crystal & symmetry & system & measured & method & remark & result \\
\hline
2H-SiC & No. 186 & (10-10) surface plane, H-capped slab of thickness 8.0 Å & - & DFT-PBE & - & centre-to-centre vertical distance between the film's highest and lowest atoms other than hydrogen 6.215 Å; minimum interatomic distance excluding H atoms 1.884 Å \\
K2TaNbO6 & No. 225 & neutral missing potassium atom, 40-atom simulation cell & - & RPBE & doubtful & cell spin magnetic moment 0.258 Bohr magnetons; maximum site-projected spin moment 0.011 Bohr magnetons \\
GeSi2N4 & Pm & neutral Si-on-Ge antisite (site 2 of 2), 28-atom cell, from the pure elements & - & PBEsol+D3 & doubtful: it includes the strain energy of another functional's geometry & defect formation energy -2.66 eV \\
HfTa2Si6 & No. 21 & - & - & DFT-PBEsol & - & density of electronic states g(E) within roughly 0.4 eV on either side of the Fermi level 0.233 states/eV per atom \\
Cd2SSe & R-3m & Te substituting for Se, 1 in 7 & - & optB88-vdW & - & density of electronic states g(E) within roughly 0.4 eV on either side of the Fermi level 0.150 states/eV per atom \\
In2Ga2AsP3 & No. 42 & - & - & DFT-PBEsol & - & enthalpy of mixing ΔH_mix from the P-4m2 end members InGaP2 and InGaAs2 3.502 meV per atom \\
Hg3Zn3Se5Te & No. 156 & neutral missing mercury atom (next to 1 Se and 3 Te), 36-atom simulation cell & - & DFT-PBEsol & - & average displacement of first-nearest-neighbor atoms away from the defect site -0.432 Å; largest displacement of a host atom 0.465 Å \\
rutile HfO2 & P42/mnm & (110) surface, 10.4 Å film & bulk HfO2 (phase not stated): smallest direct gap 5.9 eV & DFT-HSE06 & - & computed lowest direct bandgap 4.563 eV \\
cubic Laves phase CaIr2 & - & - & - & DFT-PBEsol & - & density of electronic states g(E) within roughly 0.4 eV on either side of the Fermi level 0.887 states/eV per atom \\
SnSSe & No. 8 & 2D form, 1 layer thick & - & PBE+D3(BJ) & doubtful & electron affinity χ 5.23 eV \\
Sb2S3 & No. 166 & 2D form, 1 layer thick & - & MACE-MPA-0+D3(BJ) (machine-learned potential) & - & cleavage energy 0.32 J/m² \\
1T-PtTe2 & - & (11-20) surface plane, 10.1 Å slab & PtTe2 (1T, P-3m1): work function 4.65 eV (single crystal, (001) face, ultraviolet photoelectron spectroscopy) & revPBE & - & work function φ 4.68 eV \\
GeAsSe & - & neutral missing germanium atom (site 1 of 2) in a sheet, 24-atom simulation cell & - & DFT-PBEsol & - & electron affinity χ 4.29 eV \\
NbP & No. 109 & neutral missing phosphorus atom, supercell of 36 atoms, under phosphorus-rich conditions & - & DFT-PBEsol & doubtful: it includes the strain energy of another functional's geometry & defect formation energy 4.46 eV \\
LiBiO3 & R-3c & - & LiBiO3 (Pccn): optical gap 1.63 eV (diffuse reflectance) & HSE06@PBE & - & computed lowest direct bandgap 1.523 eV \\
zincblende InN & - & (1 1 0) surface plane, 12.5 Å slab & - & PBE+rVV10L & - & ionization energy 5.17 eV \\
VN & No. 194 & (10-10) surface plane, 9.5 Å slab & bulk VN (NaCl type, Fm-3m): band gap 0 eV (a metal, no gap) & DFT-PBE & - & computed energy band gap 0.00 eV \\
Cu2Al3 & P-3m1 & (10-10) surface, 3.6 Å film & - & DFT (LDA) & - & density of electronic states g(E) within roughly 0.2 eV on either side of the Fermi level 0.564 states/eV per atom \\
sulvanite-type Cu3TaSe4 & No. 215 & - & - & MACE-MPA-0 (machine-learned potential) & - & ΔH_f -0.53 eV/atom \\
In2SeS & R3m & sheet, 2 layers & - & DFT-PBE & - & computed lowest direct bandgap 1.213 eV \\
W3VS8 & No. 25 & - & - & GFN1-xTB (tight binding) & doubtful: it relaxed to a cell whose proportions differ from the given one's by over 8% & average volume per atom 16.5 Å3/atom \\
AuCu3Sn4 & No. 164 & - & - & DFT-PBE & - & density of electronic states g(E) within roughly 0.2 eV on either side of the Fermi level 0.351 states/eV per atom \\
VCoNiSi3 & No. 160 & - & - & DFT-PBEsol & - & computed lowest direct bandgap 0.850 eV \\
alpha-cristobalite GeO2 & P41212 & (001) surface, 14.4 Å film & bulk GeO2 (rutile, P42/mnm): band gap 4.68 eV & HSE06@PBE & - & computed lowest direct bandgap 4.126 eV \\